{"formula": "V3Ir", "sg": "Pm-3n", "case": "on the lattice of Ti3Ir", "xc": "DFT (PBEsol)", "mean nearest-neighbour distance [angstrom]": 2.550, "⟨dNN⟩ (V site, 14-fold coordination) [angstrom]": 2.879}
{"formula": "B2NAs", "sg": "P-4m2", "case": "+3% uniaxial strain along [110]", "xc": "r2SCAN meta-GGA", "lattice parameter a [angstrom]": 3.028, "c [angstrom]": 4.258, "crystal density [g/cc]": 4.703, "mean nearest-neighbour distance [angstrom]": 1.797, "shortest As–neighbor distance in the first coordination shell [angstrom]": 1.983, "maximum first-shell As–neighbour separation r_max [angstrom]": 1.983}
{"formula": "zirconium silicon selenide", "sg": "P4/nmm", "xc": "PET-OMAD-S (machine-learned potential)", "C44 [GPa]": 77.57, "isotropic Poisson ratio (VRH)": 0.228, "polycrystalline longitudinal elastic wave velocity vl [km/s]": 5.786, "transverse acoustic velocity vT in polycrystalline form [km/s]": 3.433, "Debye temperature from elastic constants [K]": 432.3}
{"formula": "rock-salt SrSe", "sg": "Fm-3m", "xc": "DFT-LDA", "isotropic Poisson ratio (VRH)": 0.240, "polycrystalline longitudinal elastic wave velocity vl [km/s]": 4.372, "transverse acoustic velocity vT in polycrystalline form [km/s]": 2.557, "Debye temperature from elastic constants [K]": 275.7}
{"formula": "zinc blende boron phosphide", "case": "at 10 GPa", "xc": "DFT (PBEsol)", "lattice parameter a [angstrom]": 4.438, "crystal density [g/cc]": 3.175, "mean nearest-neighbour distance [angstrom]": 1.922, "shortest P–neighbor distance in the first coordination shell [angstrom]": 1.922, "maximum first-shell P–neighbour separation r_max [angstrom]": 1.922, "dilatation ΔV/V [%]": -5.197, "experiment": "BP (cubic, F-43m) at ambient pressure: density = 2.9 g/cm³ (298 K); BP (zinc blende, F-43m) at ambient pressure: a = 4.537 Å"}
{"formula": "BaAl4", "sg": "I4/mmm", "xc": "r2SCAN meta-GGA", "V/N [Å^3/atom]": 23.6}
{"formula": "Ti2AlN", "sg": "P63/mmc", "case": "-2% biaxial strain in the (0001) plane", "xc": "DFT (PBEsol)", "lattice parameter a [angstrom]": 2.906, "c [angstrom]": 13.70, "crystal density [g/cc]": 4.535, "mean nearest-neighbour distance [angstrom]": 2.236, "shortest N–neighbor distance in the first coordination shell [angstrom]": 2.046, "maximum first-shell N–neighbour separation r_max [angstrom]": 2.046, "experiment": "unstrained Ti2AlN (H phase, P63/mmc): a = 2.991, c = 13.619 Å; unstrained Ti2AlN (hexagonal H phase, P63/mmc): density = 4.29 g/cm³ (calculated from lattice parameters)"}
{"formula": "L12 AuPd3", "xc": "PET-OMAD-S (machine-learned potential)", "ΔEf [eV atom⁻¹]": -0.05}
{"formula": "WMo2", "sg": "P-3m1", "xc": "SevenNet-0 (machine-learned potential)", "ΔEf [eV atom⁻¹]": -0.02}
{"formula": "K2NiF4-type Ba2ZrO4", "xc": "AM05", "V/N [Å^3/atom]": 16.7, "experiment": "volume = 17.16 Å³/atom (diffraction)"}
{"formula": "CsK3F4", "sg": "Pm-3m", "xc": "DFT (PBE)", "remark": "doubtful", "mh* (harmonic average over directions) [m_0]": 1.498}
{"formula": "CdHgTe2", "sg": "R3m", "xc": "PET-OMAD-S (machine-learned potential)", "remark": "without LO-TO splitting", "highest Γ-point phonon frequency [cm-1]": 143}
{"formula": "ScAgSe2", "sg": "P-3m1", "case": "+1.5% biaxial strain in the (0001) plane, other dimensions held", "xc": "DFT-LDA", "mh* (harmonic average over directions) [m_0]": 0.239}
{"formula": "LaAl2Ge2", "sg": "P-3m1", "case": "+1% uniaxial strain along [0001]", "xc": "r2SCAN meta-GGA", "calculated VBM–CBM gap [eV]": 0.00, "experiment": "unstrained LaAl2Ge2 (P-3m1): band gap = 0 eV (a metal, no gap)"}
{"formula": "Zr2HfC", "sg": "P63/mmc", "xc": "r2SCAN meta-GGA", "ΔEf [eV atom⁻¹]": -0.53}
{"formula": "chalcopyrite lithium gallium telluride", "xc": "PET-OMAD-S (machine-learned potential)", "VRH shear modulus G [GPa]": 11.51, "VRH Young's modulus [GPa]": 30.36, "C11 [GPa]": 36.96, "C12 [GPa]": 19.08, "C13 [GPa]": 25.19, "C33 [GPa]": 40.11}
{"formula": "wurtzite MgO", "sg": "P63mc", "xc": "DFT (PBEsol)", "V/N [Å^3/atom]": 11.8, "experiment": "MgO (Fm-3m): volume = 9.34 Å³/atom (296 K, diffraction)"}
{"formula": "BNO4", "sg": "I-4", "xc": "HSE06@PBE", "calculated VBM–CBM gap [eV]": 9.05}
{"formula": "MgHgS2", "sg": "P-4m2", "case": "+2% biaxial strain in the (001) plane, other dimensions held", "xc": "DFT-LDA", "ΔE vs. the undeformed cell [meV/atom]": 7.699, "average in-plane stress (tensile positive) [GPa]": 2.560}
{"formula": "In2GaP3", "sg": "I-4m2", "xc": "DFT (PBEsol)", "electron effective mass m* [m_0]": 0.07}
{"formula": "NbWC", "sg": "Pmn21", "xc": "PET-OMAD-S (machine-learned potential)", "lowest optical-branch frequency at the BZ center (negative for an imaginary mode) [cm-1]": 117.0}
{"formula": "ScAu2Mg", "sg": "Fm-3m", "xc": "DFT (PBEsol)", "ΔEf [eV atom⁻¹]": -0.77}
{"formula": "YScGaN3", "sg": "P3m1", "case": "on the lattice of YScInN3", "xc": "PBE+SOC", "electron effective mass m* [m_0]": 0.39}
{"formula": "half-Heusler TiPtGe", "sg": "F-43m", "xc": "HSE06 hybrid DFT", "calculated VBM–CBM gap [eV]": 1.70}